Simulation summary

Compound & Space group & Case & Functional & Remark & Result & lab value \\
\hline
CaAgSb & Pnma & - & DFT (r2SCAN) & - & formation energy -0.80 eV/atom & - \\
AuBa$_2$Ge$_3$In$_4$ & P$\bar{4}$m2 & mercury replacing indium (site 3 of 3), 25% Hg substitution & DFT (r2SCAN) & - & lattice constant c 11.01 Å; mean distance from the doped site to its 5 nearest neighbours 2.803 Å; change in volume per atom -0.641 % & - \\
BaCu & R-3m & neutral Cu vacancy, 28-atom cell & DFT (r2SCAN) & - & mean outward shift of the defect site's first shell of neighbours 0.224 Å; largest shift of a host atom 0.224 Å & - \\
PbSSe$_2$Sn$_2$ & Fmmm & - & DFT (r2SCAN) & - & elastic constant C44 11.31 GPa; Poisson's ratio (Hill average) 0.292; longitudinal speed of sound in a polycrystal 3.700 km/s; transverse speed of sound in a polycrystal 2.005 km/s; elastic Debye temperature 221.8 K & - \\
La$_2$LuO$_6$Y & R3 & neutral lanthanum vacancy (site 1 of 2), 30-atom supercell & r²SCAN+D3(BJ)-ATM & - & net spin moment of the cell 3 μB; largest spin moment on one atom 0.461 μB & - \\
AuPd$_2$Sn$_4$ & C2/m & (110) face, 7.5 Å slab & DFT (r2SCAN) & - & mean distance to the nearest neighbour 2.675 Å; distance between the film's outermost nuclei 5.890 Å; shortest distance between two atoms 2.620 Å & - \\
Ti3VRu2Si4 & Amm2 & - & PET-OMat-S (machine-learned potential) & - & volume 14.4 Å³/atom & - \\
CdMg$_2$S$_2$Se & Cmc2$_1$ & - & hybrid DFT (HSE06) & - & computed band gap 3.41 eV & - \\
GaMg$_{14}$Sn & P4/mmm & neutral oxygen in an interstitial position, supercell size: 32 atoms, reference: pure elements & BLYP & doubtful: it includes the strain energy of another functional's geometry & formation energy -4.35 eV & - \\
CaHf$_4$Zn$_5$ & P4/mmm & - & DFT-PBEsol & - & density of states within about 0.2 eV of the Fermi level 0.431 states/eV per atom & - \\
Au$_2$Cu$_3$Pd$_3$ & Pmmm & manganese replacing palladium (site 2 of 3), 1 out of 12 & r²SCAN+rVV10 & - & density of states within about 0.4 eV of the Fermi level 0.395 states/eV per atom; spin polarisation near the Fermi level -3.87 %; net spin moment of the cell 4.848 μB; largest spin moment on one atom 4.269 μB & - \\
orthorhombic Cu$_2$GeS$_4$Zn & - & - & RS-DDH & - & computed widest gap near the Fermi level 1.655 eV; computed gap between filled and empty levels 1.655 eV & band gap = 2.0 eV (orthorhombic) \\
Rh5CoAl4 & - & (110) film, about 8 Å thick, with Ni for the outermost Al & hybrid DFT (HSE06) & - & net magnetic moment 0.73 μB/atom & - \\
AlAu$_2$CaGa & P4/nmm & (100) face, 8.6 Å slab & optPBE-vdW & doubtful & density of states within about 0.2 eV of the Fermi level 0.403 states/eV per atom & - \\
O$_2$W & Fm$\bar{3}$m & (111) face, 14.1 Å slab & HSE12s & - & work function 3.56 eV & O2W (P21/c): work function = 4.95 eV \\
Ca2PdZn4Si3 & P-4m2 & Ag substituting for Zn (site 1 of 3), 1 in 12 & r²SCAN+rVV10 & - & substitution energy 0.31 eV & - \\
Co$_2$O$_4$Zn & I4$_1$/amd & - & hybrid DFT (HSE06) & - & computed widest gap near the Fermi level 3.992 eV; computed gap between filled and empty levels 3.992 eV & Co2O4Zn (Fd-3m): optical gap = 2.26 eV (film, optical transmission) \\
CsHgRbTe & F$\bar{4}$3m & neutral mercury vacancy, 32-atom supercell & DFT (r2SCAN) & - & mean outward shift of the defect site's first shell of neighbours -0.013 Å; largest shift of a host atom 0.035 Å & - \\
AuGa$_2$Pd$_2$ & P4/mbm & (100) face, 10.7 Å slab & hybrid DFT (HSE06) & - & computed band gap 0.00 eV & - \\
UPtSn & P-62m & (10-10) surface, 6.3 Å film & PBEsol+D3(BJ)-ATM & - & net magnetic moment 0.89 μB/atom & - \\
C$_3$FeLa$_3$ & Cmcm & (110) face, 13.4 Å slab & HSE03 & doubtful & work function 2.61 eV & - \\
EuLiPSe$_4$ & Ama2 & neutral europium vacancy, supercell size: 28 atoms, reference: pure elements & hybrid DFT (HSE06) & doubtful: it includes the strain energy of another functional's geometry & formation energy 5.90 eV & - \\
HgPd & P2$_1$3 & (001) face, 5.2 Å slab & r²SCAN+D3(BJ)-ATM+SOC & doubtful & density of states within about 0.2 eV of the Fermi level 0.360 states/eV per atom & - \\
AuGe$_2$Zr & P4/mmm & neutral germanium-on-gold antisite defect, supercell size: 32 atoms, reference: pure elements & DFT-PBEsol & doubtful & formation energy 0.65 eV & - \\